When platinum(II) sulfide [No. 167] is calculated with HSE, the average volume per atom is 22.6 Å³ per atom. In experiments on PtS (P42/mmc), the volume is 18.36 Å³/atom (diffraction).
We ran r²SCAN on CuZn3O3 [P3m1] and found that its density is 5.97 g/cm3, its formation energy ΔEcp relative to the most competing phases is 233 meV/atom, its cohesive energy of the solid is 3.57 eV atom⁻¹ and its DOS at the Fermi level is 0.14 per eV per atom.
When MoCoPt2 [Cmcm] is calculated with r²SCAN, the average volume per atom is 14.2 Å³ per atom.
We ran r²SCAN on Zr6Ta2NbC2N7 [R-3m] and found that its average volume per atom is 11.7 Å³ per atom.
When BiIn5Se [No. 143] is calculated with r²SCAN+rVV10, the density is 7.15 g/cm3, the formation energy ΔEcp relative to the most competing phases is 57 meV/atom, the cohesive energy of the solid is 2.78 eV atom⁻¹ and the DOS at the Fermi level is 0.34 per eV per atom.
We ran r²SCAN on trivanadium tetrasulfide [No. 58] and found that its elastic shear modulus is 71 GPa and its modulus of elasticity in tension is 162 GPa.
We ran r²SCAN+rVV10 on a Th3La2(015) slab [No. 71] and found that its surface energy per unit area is 1.13 J/m^2.
We ran RPBE on NiAs-type MgTe [P63/mmc] (compare: structure) and found that its V0 (RPBE) is 27.52 Å³ per atom and its energy of formation E_f at the RPBE level is -0.814 eV atom⁻¹. Experimentally, MgTe (P63mc) has a volume of 32.42 Å³/atom (diffraction). Experimentally, MgTe (wurtzite (B4), P63mc) has a formation enthalpy of -208 kJ/mol, or -1.08 eV/atom (298 K).